Computed values

With PBEsol, we obtain for In5P2As2Sb [I-4m2] (remark: doubtful) a GH of 25.75 GPa, a Hill-averaged Young's modulus of 67.02 GPa, a C11 of 94.72 GPa, a C12 of 29.83 GPa, a C13 of 44.28 GPa and a C33 of 79.88 GPa. With PET-OMat-S (machine-learned potential), we obtain for TaNbAsP [Imm2] a GH of 100.8 GPa, a Hill-averaged Young's modulus of 255.1 GPa, a polycrystalline Poisson's ratio ν (Hill average) of 0.265, a polycrystalline longitudinal sound velocity of 5.814 km s⁻¹, a polycrystalline shear wave velocity of 3.288 km s⁻¹ and a ΘD (elastic) of 424.2 K. Calculations on ordered Sn0.75Si0.25O2 [P2/m] with rigid-ion Morse (force field) yield a GH of 115.0 GPa, a Hill-averaged Young's modulus of 296.1 GPa, a polycrystalline Poisson's ratio ν (Hill average) of 0.287, a polycrystalline longitudinal sound velocity of 7.739 km s⁻¹, a polycrystalline shear wave velocity of 4.229 km s⁻¹ and a ΘD (elastic) of 631.0 K. With PET-OMAD-S (machine-learned potential), we obtain for AlAs2Ga2P [P3m1] a GH of 37.82 GPa, a Hill-averaged Young's modulus of 95.97 GPa, a C11 of 127.9 GPa, a C12 of 44.36 GPa, a C13 of 35.71 GPa and a C33 of 135.5 GPa. With PET-OMAD-S (machine-learned potential), we obtain for Hf2Zr3C2N3 [Immm] a GH of 154.3 GPa, a Hill-averaged Young's modulus of 379.0 GPa, a polycrystalline Poisson's ratio ν (Hill average) of 0.228, a polycrystalline longitudinal sound velocity of 6.736 km s⁻¹, a polycrystalline shear wave velocity of 3.998 km s⁻¹ and a ΘD (elastic) of 576.0 K. With PET-MAD-S 1.6 (machine-learned potential), we obtain for InW3 intermetallic [Fm-3m] a GH of 50.89 GPa, a Hill-averaged Young's modulus of 142.8 GPa and a largest normal-mode wavenumber at the simulation cell's Brillouin-zone center of 195.7 cm^-1. With PBE+D3(BJ), we obtain for rocksalt cadmium oxide a GH of 47.34 GPa, a Hill-averaged Young's modulus of 127.0 GPa, a C11 of 201.5 GPa, a C12 of 99.21 GPa, a C44 of 44.95 GPa and a polycrystalline Poisson's ratio ν (Hill average) of 0.341. Calculations on ordered InP0.5Sb0.5 [P3m1] with PET-OMAD-S+D3(BJ) (machine-learned potential) yield a GH of 19.73 GPa, a Hill-averaged Young's modulus of 52.78 GPa, a C11 of 80.54 GPa, a C12 of 42.91 GPa, a C13 of 33.01 GPa and a C33 of 109.6 GPa. Calculations on ordered In0.25Ga0.75Sb [P-43m] with PBEsol (remark: doubtful) yield a GH of 16.70 GPa, a Hill-averaged Young's modulus of 45.10 GPa, a largest normal-mode wavenumber at the simulation cell's Brillouin-zone center of 202.4 cm^-1, a polycrystalline Poisson's ratio ν (Hill average) of 0.350, a Vickers hardness (empirical model) of 2.522 GPa and a polycrystalline longitudinal sound velocity of 3.590 km s⁻¹. With PBE, we obtain for zinc-blende GaP [F-43m] a GH of 52.03 GPa, a Hill-averaged Young's modulus of 127.6 GPa, a C11 of 127.8 GPa, a C12 of 52.56 GPa, a C44 of 64.68 GPa and a polycrystalline Poisson's ratio ν (Hill average) of 0.226. As measured, it has a shear modulus of 55.3 GPa (isotropic average of measured elastic constants), a Young's modulus of 140 GPa, a C11 of 140 GPa, a C12 of 62.03 GPa (zinc blende, 300 K), a C44 of 70.33 GPa (single crystal, 300 K) and a Poisson's ratio of 0.244 (isotropic average of measured elastic constants). With SevenNet-l3i5+D3(BJ) (machine-learned potential), we obtain for RbAlHf2S5O [Amm2] a GH of 33.54 GPa, a Hill-averaged Young's modulus of 87.35 GPa, a largest normal-mode wavenumber at the simulation cell's Brillouin-zone center of 617.0 cm^-1, a polycrystalline Poisson's ratio ν (Hill average) of 0.302, a polycrystalline longitudinal sound velocity of 4.993 km s⁻¹ and a polycrystalline shear wave velocity of 2.658 km s⁻¹. Calculations on CoNi3Pd4 [R-3m] with SevenNet-0 (machine-learned potential) yield a GH of 51.55 GPa, a Hill-averaged Young's modulus of 139.6 GPa, a C11 of 240.2 GPa, a C12 of 105.3 GPa, a C13 of 109.6 GPa and a C33 of 323.8 GPa.